At the r²SCAN+U level, ZnTiV(PO₄)₃ in Cc, monoclinic shows a pressure derivative of the band gap of -9.5 meV/GPa, a calculated dE_g/d ln V of 1.39 eV, a calculated aV (lowest direct gap) of 1.39 eV, a logarithmic derivative of the magnetic moment with respect to volume of 0.08 and a bulk modulus of 145 GPa. According to r2SCAN, Na₂LiBN₂ in C2/m, monoclinic has an electron mass parallel to the b-axis of 0.42 mₑ, a conduction-band effective mass at 12° from the c axis of 0.58 mₑ and a CB effective mass me* at 12° from the a* direction of 0.60 mₑ. According to r2SCAN, Zr₂Sn₃ in C2/m, monoclinic has a Drude plasma frequency of 3.11 eV, a root-mean-square Fermi velocity of 4.73 ×10⁵ m/s, a ρ·λ of 26.4 ×10⁻¹⁶ Ω m², a minimum plasma energy ħω_p of 2.50 eV, a maximum plasma energy ħω_p of 3.45 eV and an electrical resistivity times electron mean free path (ρ·λ) for transport along the best axis of 20.1 ×10⁻¹⁶ Ω m². According to HSE06, SiB3 in Imma has a calculated minimum vertical gap between the valence and conduction bands of 2.22 eV and a calculated Eg (with SOC) of 2.18 eV. In experiments on SiB3 (Imma), the band gap is 2.0 eV (diffuse reflectance). According to r2SCAN, PtGeSe in Pca2₁, orthorhombic has a density-of-states mass of conduction electrons of 0.47 mₑ, an effective DOS Nc (T = 300 K) of 8e+18 cm⁻³, an energy of the next conduction band above the lowest one of 0.27 eV, an effective mass of holes of 0.34 mₑ, an effective hole mass for density of states calculations of 1.0 mₑ and an effective density of states in the valence band at 300 K of 2.5e+19 cm⁻³. According to r²SCAN+U, CoP2O7 in P-1 has a K0 of 80 GPa. At the r2SCAN level, HfPd₁₂Cu₆ in R-3, rhombohedral shows a distance between the nearest palladium and copper atoms of 2.65 Å, a nearest-neighbour spacing d(Pd–Pd) of 2.66 Å and a distance between the nearest hafnium and palladium atoms of 2.76 Å. According to r²SCAN+rVV10, the 121Sb Mössbauer spectrum of Tl3ScSb2Te6 in C2/m has a Sb Mössbauer shift δ (w.r.t. InSb) of -6.56 mm/s, an e²qQ for Sb of 0.86 mm/s, an electric field gradient Vzz at Sb of -1.96 ×10²¹ V/m² and a η of the EFG at Sb of 0.05.